Simulation summary

At the r2SCAN level, a (021)-oriented surface of YNiGa2 [Cmcm] (top layer Y, then Ga) shows a work function of 3.58 eV. At the r²SCAN+rVV10 level, the (110) surface of La4SiAs2 [I-42d] (ending in half a plane of Si over LaAs) shows a work function of 3.20 eV. At the r2SCAN level, a (210)-oriented surface of FeCoP [Pnma] (top layer P, then Fe) shows a work function of 4.75 eV. According to r2SCAN, the (11-21) surface of YPtSn [P-62m] (ending in 2 Pt over 2 Y) has a work function of 3.62 eV. At the r2SCAN level, a (001)-oriented surface of SrIrO4 [Pbcm] (top layer a half-occupied layer of IrO, then O) shows a work function of 5.93 eV. According to r2SCAN, a (100)-oriented surface of Pt5GaP [P4/mmm] (top layer Pt2Ga, then Pt3P) has a work function of 4.65 eV. At the r²SCAN+rVV10 level, the (001) surface of LaCoSi [P4/nmm] (ending in La over Si) shows a work function of 2.36 eV. Measurements on LaCoSi (P4/nmm) find a work function of 2.7 eV. At the r2SCAN level, a (211)-oriented surface of Pu2C3-type Y2C3 (top layer Y, then C and C) shows a work function of 1.96 eV. According to r2SCAN, the (10-10) surface of Sr2Ni3CuSi2 [P3m1] (ending in SrNi2 over 2 Si) has a work function of 3.10 eV. According to r2SCAN, a (01-12)-oriented surface of Ca2LaAg2Al7 [R-3m] (top layer AgAl2, then Ca) has a work function of 3.66 eV. At the r2SCAN level, a (101)-oriented surface of Ti4NbC4 [I4/m] (top layer Ti, then C and Ti) shows a work function of 3.18 eV. According to r2SCAN, a (100)-oriented surface of rock-salt ScS [Fm-3m] (top layer ScS, then ScS) has a work function of 2.73 eV. According to r²SCAN+rVV10, a (001)-oriented surface of Sc4SbTe3 [I4/mmm] (top layer Sc2SbTe, then Sc) has a work function of 3.59 eV. At the r2SCAN level, a (0001)-oriented surface of anti-CdI2-type Ti2O (top layer a half-occupied layer of O, then Ti) shows a work function of 4.47 eV. At the r2SCAN level, the (112) surface of La5Si3 [I4/mcm] (ending in La over 2 La) shows a work function of 2.48 eV. At the r2SCAN level, a (001)-oriented surface of Ir3Ge [I4/mcm] (top layer IrGe, then 2 Ir) shows a work function of 4.55 eV. At the r2SCAN level, a (001)-oriented surface of YbPdGa [Pnma] (top layer Ga, then Pd) shows a work function of 4.01 eV. At the r2SCAN level, a (111)-oriented surface of Y2PdSi3 [Fmmm] (top layer 2 Si, then 2 Y) shows a work function of 4.00 eV. According to r2SCAN, a (110)-oriented surface of Zr6In2N [Fm-3m] (top layer 4 Zr, then Zr2In2N) has a work function of 3.24 eV. At the r2SCAN level, a (211)-oriented surface of Cu5Sc5O13 [P1] (top layer O, then 2 O) shows a work function of 5.10 eV. At the r2SCAN level, a (100)-oriented surface of C15 TaCr2 (top layer a half-occupied layer of Ta, then 2 Cr) shows a work function of 4.08 eV. According to r2SCAN, a (100)-oriented surface of TiFe [Pm-3m] (top layer a half-occupied layer of Fe, then Ti) has a work function of 3.82 eV. At the r2SCAN level, a (001)-oriented surface of TbRhIn5 [P4/mmm] (top layer TbIn, then 2 In) shows a work function of 3.57 eV. At the r2SCAN level, a (010)-oriented surface of DyCd3 [Cmcm] (top layer 2 Cd, then Dy) shows a work function of 3.97 eV.